Computed values

Within HISS+SOC, the (100) surface of Ge2 Ir1 Pd1 (Pmn21) (5.4 Å thick) is found to have a calculated bandgap of 0.00 eV.

Within r2SCAN+rVV10, Bi5SbS2Te7 (Cm) (remark: doubtful: it includes the strain energy of another functional's geometry) is found to have an enthalpy of formation of -0.26 eV per atom.

Neutral interstitial nitrogen in ordered Sc0.5In0.5N (C2/c) (32 atoms per supercell) was studied in DFT (r2SCAN), where its total spin moment per cell equals 1 Bohr magnetons and its maximum site-projected spin moment equals 0.195 Bohr magnetons.

A two-dimensional structure of Co1 Cr3 Te8 (C2/m) (2-layer stack) was studied in hybrid DFT (HSE06), where its net magnetization equals 0.69 μB/atom.

Al4InP2Sb3 (Imm2) was studied in SCAN+rVV10 (remark: doubtful: it includes the strain energy of another functional's geometry), where its enthalpy of formation equals -0.31 eV per atom.

Within hybrid DFT (HSE06), a neutral thallium antisite on the yttrium site in Sc1 Te4 Tl2 Y1 (P2/m) (supercell size: 32 atoms, reference: pure elements) (remark: doubtful: it includes the strain energy of another functional's geometry) is found to have a formation energy of 4.67 eV.

The (100) surface of I1 N3 Rb2 (P4/mbm) (15.5 Å thick) was studied in HISS, where its electron affinity equals 1.05 eV.

The (001) surface of Nb1 Si6 Ti2 (C222) (13.1 Å thick) was studied in BEEF-vdW (remark: doubtful: it includes the strain energy of another functional's geometry), where its surface energy equals 2.12 J/m2.

Within DFT (r2SCAN), Fe substituting for Mn in MnPt7 (I4/mmm) (1 in 4) is found to have a density of states N(E) averaged over approximately EF ± 0.4 eV of 1.019 states/eV per atom and a maximum site-projected spin moment of 4.292 Bohr magnetons.

Bi3 Ga3 Zr10 (P-62m) was studied in PET-OMat-S (machine-learned potential), where its enthalpy of formation equals -0.43 eV per atom.

The (11-20) surface of Al6 Au3 Co1 (P3m1) (8.5 Å thick) was studied in DFT (LDA), where its density of states N(E) averaged over approximately EF ± 0.2 eV equals 0.325 states/eV per atom.

A neutral missing nitrogen atom (next to 3 Ga, 1 In and 2 Sc) in Ga1 In1 N3 Sc1 (C2/m) (supercell size: 24 atoms, reference: pure elements) was studied in DFT (LDA) (remark: doubtful: it includes the strain energy of another functional's geometry), where its formation energy equals 2.75 eV.

Within optB86b-vdW, Al4 Co6 Cu1 Ni1 (I4/mmm) is found to have a net magnetization of 0.24 μB/atom.

A two-dimensional structure of Bi1 Br6 Rh1 (C2) (3-layer stack) was studied in r2SCAN+rVV10, where its electron affinity equals 4.92 eV.

The neutral copper interstitial in Fe2 Rb4 S5 (P-1) (supercell size: 44 atoms, reference: pure elements) was studied in DFT (r2SCAN) (remark: not the ground state; doubtful), where its formation energy equals -0.89 eV.

A neutral H interstitial in Ba2MgUO6 (Fm-3m) (40-atom cell) was studied in DFT (PBEsol), where its total spin moment per cell equals 1 Bohr magnetons and its maximum site-projected spin moment equals 0.339 Bohr magnetons.

The (010) surface of alpha-RuP4 (P21/c) (7.0 Å thick) was studied in EV93, where its E_vac − E_VBM equals 4.78 eV.

Zr4IrRh2Co (Pm) was studied in r2SCAN+rVV10, where its volume per atom equals 17.5 Å³ per atom.

Ba9 Ga4 (I4/m) was studied in hybrid DFT (HSE06), where its calculated bandgap equals 0.00 eV.

Within vdW-DF2, the (110) surface of YHfIr2 (P4/mmm) (9.1 Å film) is found to have a density of states N(E) averaged over approximately EF ± 0.2 eV of 0.622 states/eV per atom.

The (100) surface of Ge1 La1 Ta1 (P4/nmm) (8.1 Å thick) was studied in DFT (r2SCAN), where its mean distance to the closest neighbouring atom equals 2.811 Å, its distance between the top and bottom atomic planes of the slab equals 6.511 Å and its shortest interatomic distance equals 2.629 Å.

The (100) surface of Mg1 Mn1 Si1 (P4/nmm) (7.6 Å thick) was studied in BEEF-vdW, where its density of states N(E) averaged over approximately EF ± 0.2 eV equals 0.619 states/eV per atom, its electron spin polarization in an energy window around EF equals -5.33 % and its maximum site-projected spin moment equals 2.729 Bohr magnetons.

A (11-20)-cut slab of Mg1 O6 Ti3 (≈8-Å-thick layer with the outermost O substituted by N, indices in the ordered crystal's lattice basis) was studied in HISS, where its calculated bandgap equals 2.48 eV.

Within DFT (PBEsol), C1 Cr1 Mo1 Si2 Y2 (Cm) is found to have a volume per atom of 16.3 Å³ per atom.

Within r2SCAN+D3(BJ)-ATM+SOC, a neutral germanium antisite on the gallium site in Ga1 Ge1 La1 Zn2 (P4/nmm) (40 atoms per supercell) is found to have a density of states N(E) averaged over approximately EF ± 0.4 eV of 0.235 states/eV per atom.

Co3 Fe4 Pd1 (I41/amd) was studied in DFT (r2SCAN), where its isotropic aggregate VS equals 2.944 km s⁻¹ and its Debye temperature derived from elastic moduli equals 427.6 K.

Within r2SCAN+D3(BJ), orthorhombic LaTiO3 (remark: doubtful: the cells may be in different spin or electronic states, so their differences needn't come from the stated change) is found to have a density of states N(E) averaged over approximately EF ± 0.4 eV of 0.468 states/eV per atom.

The (11-20) surface of C1 Ni3 (P6322) (4.5 Å thick) was studied in hybrid DFT (HSE06), where its calculated bandgap equals 0.00 eV.

A neutral missing tellurium atom (site 2 of 2) in Cu1 Se3 Te4 Y8 (R-3m) (32 atoms per supercell) was studied in DFT (r2SCAN), where its avg. 1NN radial relaxation around the defect (+ outward, − inward) equals -0.101 Å and its largest displacement of a host atom equals 0.127 Å.

Within DFT (r2SCAN), the (100) surface of As1 Cu1 Pd6 (I4/mmm) (10.1 Å thick) is found to have a surface energy of 1.37 J/m2.

orthorhombic perovskite ScAlO3 was studied in SevenNet-0 (machine-learned potential), where its volume per atom equals 9.6 Å³ per atom. Measurements on it find a volume of 9.30 Å³/atom (293 K, diffraction).

Within PBEsol0, Bi6 S4 Se2 Te3 (Cm) (remark: doubtful: it includes the strain energy of another functional's geometry) is found to have an excess enthalpy over a mechanical mixture of R-3m Bi2Se2Te and R-3m Bi2S2Te of 0.620 meV atom⁻¹.